Simulation summary

Formula & Space group & System & Theory & Remark & Calculated band gap Eg [eV] & measured \\
\hline
BaMn2NAs & I4mm & - & M06-SX & - & 0.00 & - \\
SrHfO₃ (strontium hafnate) & R-3, rhombohedral & +2% (0001) biaxial strain, out-of-plane dimension fixed & HSE06 hybrid DFT & - & 5.96 & unstrained SrHfO3 (cubic perovskite, Pm-3m): band gap 6.1 eV \\
HfPdAgCd & F-43m & - & DFT-LDA & - & 0.00 & - \\
ordered Ba₂ZnSb₁.₅P₀.₅ & Cm, monoclinic & - & PBE0-1/3 & - & 1.95 & - \\
Rh₄Cu & I4/m, tetragonal & - & DFT (PBEsol) & - & 0.00 & - \\
zircon-type LuPO4 & I41/amd & +3% uniaxial strain along [001] & HSE06 hybrid DFT & - & 7.84 & unstrained LuPO4 (I41/amd): band gap 8.27 eV (approximate) \\
ordered Al₀.₂₅Ga₀.₇₅P₀.₅As₀.₅ & P3m1, trigonal & at 4 gigapascals & DFT-LDA & - & 0.96 & - \\
Zn₂HgSbI₃ & Pm, monoclinic & - & DFT (PBEsol) & - & 0.29 & - \\
Mg₂Nb₂S₇ & C2/m, monoclinic & - & HISS+SOC & - & 1.75 & - \\
ordered CdGe₀.₅Si₀.₅As₂ & I-4, tetragonal & - & WC & doubtful: the gap is so narrow that the bands may be crossed or inverted & 0.10 & - \\
Cu2B2S3Se & C2 & +1% biaxial strain in the (001) plane & TASK & - & 2.21 & - \\
Se₂Br & C2/m, monoclinic & lattice parameters set to Se₂Cl values & M06-SX & - & 1.77 & - \\
AgRhF4 & Cmmm & - & HSE06+D3(BJ) & - & 2.98 & - \\
Mg₃Cd₃Se₂Te₄ & P3m1, trigonal & - & HSE06 hybrid DFT & - & 1.76 & - \\
Al2Se2Te & I41md & - & HSE06 hybrid DFT & - & 3.32 & - \\
MoIr₅ & Cmmm, orthorhombic & at 8 gigapascals & HSE12s & - & 0.00 & - \\
Zn2HgSe2Te & Cm & +0.75% shear strain between [100] and [010] & DFT (PBEsol) & - & 0.00 & - \\
HfSn₂S₄Se₂ & P-3m1, trigonal & - & LDA (VWN) & - & 0.67 & - \\
half-Heusler ZrPdGe & - & - & GW (G0W0@PBE) & - & 0.94 & - \\
cristobalite-type germania & P4₁2₁2, tetragonal & - & rMGGAC & - & 4.55 & GeO2 (rutile, P42/mnm): band gap 4.68 eV \\
ordered Sn₀.₃Si₀.₇ & I-4m2, tetragonal & -1.5% equibiaxial strain in (001) & HSE12s & - & 0.00 & - \\
HgTlAlSeTe3 & P1 & - & DD-RSH-CAM & - & 1.22 & - \\
BaCa₄Cd & P4/mmm, tetragonal & +3% equibiaxial strain in (001) & HSE06 hybrid DFT & - & 0.00 & - \\
Mg2Si & Fm-3m & +2.4% uniaxial strain along [001] & mTASK & - & 0.82 & unstrained Mg2Si (antifluorite, Fm-3m): band gap 0.78 eV \\
Sn₆S₂Se₃Te & C2/m, monoclinic & - & MGGAC & - & 0.00 & - \\
Ga₂AlTe₃ & C2/m, monoclinic & -2.4% axial strain in the [010] direction & r2SCAN0 & - & 2.84 & - \\
CuAl5 & Pmmm & - & DFT (PBEsol) & - & 0.00 & - \\
Ba₂AsPS₆ & R3, rhombohedral & lattice parameters set to Ca₂AsPS₆ values & HSE06+D3(BJ) & - & 2.37 & - \\
MoRuIrO6 & P3m1 & +0.5% biaxial strain in the (0001) plane & mBEEF & - & 0.00 & - \\
ordered Ga₁.₅Al₀.₅PN & Pmm2, orthorhombic & - & HSE06 hybrid DFT & - & 0.39 & - \\
hcp iron & - & +1.5% (11-20) biaxial strain, out-of-plane dimension fixed & r2SCAN+rVV10 & - & 0.00 & unstrained Fe (Im-3m): band gap 0 eV (a metal, no gap) \\
WAs₂ (tungsten diarsenide) & P6₄22, hexagonal & lattice parameters set to TaAs₂ values & HSE06 hybrid DFT & - & 0.00 & - \\